Simulation summary

## Hg4Zn2Se3Te3 in Pm, +1% biaxial strain in the (100) plane
GGA-PBEsol results
longest distance from Zn to its first shell of neighbours: 2.673 Å
strain normal to the (100) plane: -1.079 %

## half-Heusler HfPtGe
PET-MAD-S 1.6 (machine-learned potential) results
longitudinal speed of sound in a polycrystal: 4.204 km/s
transverse speed of sound in a polycrystal: 2.062 km/s
elastic Debye temperature: 257.8 K

## chalcopyrite AgInSe2, under 6 GPa pressure
GGA-PBEsol results
change in volume: -8.455 %

## CuInGaO4 in Imma
GGA-PBE results
density: 6.160 g/cm³
mean distance to the nearest neighbour: 2.040 Å
lattice constant a: 6.046 Å
lattice constant b: 6.354 Å
lattice constant c: 8.759 Å
mean distance from the Cu site to its 4 nearest neighbours: 2.043 Å

## rock-salt GeTe
B3LYP results
remark: doubtful: the step to a band edge, which was taken from another method's bands, may not hold here
calculated band gap: 0.8 eV
expt.: GeTe (amorphous): optical gap 0.5 eV (300 K, photon energy where absorption coefficient is 100 cm-1, optical absorption)

## willemite-II Si3N4 in I-43d, (111)-plane biaxial strain: -1.2%
GFN1-xTB (tight binding) results
energy relative to the unstrained cell: 4.105 meV/atom
mean in-plane stress, positive in tension: -5.340 GPa

## ordered Ta0.25Nb0.75N in C2/m, under 2.5 GPa pressure
SCAN results
density of states within about 0.2 eV of the Fermi level: 0.359 states/eV per atom

## In2Ge2O7 in Fd-3m, +2.4% strain along the [111] axis, no transverse cell relaxation
MACE-MPA-0 (machine-learned potential) results
energy relative to the unstrained cell: 5.071 meV/atom
uniaxial stress, positive in tension: 5.792 GPa

## Mn2AuZn in P4/mmm, uniaxially strained by +2.25% along [110]
WC results
remark: not the ground state
calculated band gap: 0.0 eV

## YInN2 in R-3m
PET-MAD-S 1.6 (machine-learned potential) results
shear modulus (Hill average): 84.74 GPa
Young's modulus (Hill average): 220.6 GPa
elastic constant C11: 334.8 GPa
elastic constant C12: 121.2 GPa
elastic constant C13: 105.9 GPa
elastic constant C33: 330.1 GPa

## NbWSi4 in C2/m
PET-OMat-S (machine-learned potential) results
lowest optical phonon at the zone centre (negative if imaginary): 167.3 cm⁻¹

## MoS2 in P21/m
DFT-LDA results
volume: 17 Å³/atom
expt.: MoS2 (R3m): volume 17.68 Å³/atom (diffraction)

## VSnS4 in P3m1
PBE+D3(BJ) results
formation energy: -0.7 eV/atom

## ScAlP2 in R3m
PET-OMat-S (machine-learned potential) results
remark: without LO-TO splitting
highest zone-center phonon: 381 cm-1

## Pt3Fe in P4/mmm, biaxially strained by +3.6% in the (001) plane, cell otherwise fixed
PW91 results
calculated band gap: 0.0 eV

## TiO2-II in Pbcn, -1.5% uniaxial strain along [001]
GFN1-xTB (tight binding) results
calculated smallest direct gap: 2.052 eV
expt.: unstrained TiO2 (anatase, I41/amd): smallest direct gap 3.5 eV